HoCuW2O8 (P2/c): calculated and measured properties

### Volume
| source | value | notes |
|---|---|---|
| r²SCAN | 12.05 Å³/atom | calculated |
| lab | 12.17 Å³/atom | diffraction |